DFT results

formula	space group	system	method	calculated band-gap energy [eV]	experiment
Ge3Sn2	C2/m	-	hybrid DFT (HSE06)	0.00	-
Cl6GaIn2Rb	R3	fixed RbScIn2Cl6 cell	DD-r2SCANH	5.11	-
GaAl3N4	P3m1	+1.5% uniaxial strain along [0001]	DFT (r2SCAN)	3.75	Al0.75Ga0.25N (alloy, wurtzite, P63mc): band gap 5.25 eV (film, 300 K, deep-UV photoluminescence)
KTlS3	Cmc21	+3.38% shear strain between [001] and [010]	DSH	2.31	-
GaO3Si	P-31m	+0.75% shear deformation between [0001] and [11-20]	hybrid DFT (HSE06)	5.44	-
HgZn4Te5	R3m	-	DD-r2SCANH	1.43	-
HfPtSSe3	P3m1	under biaxial strain of +3% in the (0001) plane	SCAN	0.52	-
Au3V4	P6/mmm	-	hybrid DFT (HSE06)	0.00	-
LiI (lithium iodide)	P-3m1	+1% uniaxial strain parallel to [1-100]	DFT (r2SCAN)	4.88	unstrained LiI (Fm-3m): optical gap 5.94 eV (lowest exciton peak)
Na2O2Pt	P-3m1	fixed Na2NiO2 cell	DFT-PBEsol	0.00	-
CaCd2Cs2S4	C2/m	+1.2% uniaxial strain parallel to [100]	DFT-PBEsol	1.96	-
GaIn3P3Sb	Pmm2	-	r2SCAN+SOC	0.21	-
Ge4STe3	C2/m	-	hybrid DFT (HSE06)	0.53	-
InLa5	P4/mmm	-	HISS	0.00	-
InAsO4 (indium(III) arsenate)	I4_1/amd	-	DD-RSH-CAM	5.20	-
InKO2	P6_3/mmc	-	DSH	5.18	-
CdO4Zn3	P-4m2	+0.5% uniaxial strain parallel to [001]	r2SCANh	1.49	CdO4Zn3 (alloy, P63mc): band gap 2.46 eV (film, near-band-edge luminescence)
GeC (germanium carbide)	R-3m	-	GFN1-xTB (tight binding)	1.33	-
GeIn4STe6	P-3m1	-	DFT (r2SCAN)	0.00	-
Hg2MgO7Zn4	R3m	-	hybrid DFT (HSE06)	0.65	-
Ga4HfSb4Ta3	I4mm	-	HISS	0.00	-
MgCN2 (magnesium cyanamide)	P6_3/mmc	+4.5% shear deformation between [1-100] and [0001]	GW (G0W0@PBEsol)	6.13	-
AuCuAl2Se4	I-4	+2.25% shear strain between [100] and [001]	mTASK	1.84	-
rutile SnO2	P42/mnm	-	M08-SO	5.99	band gap 3.6 eV (300 K, optical)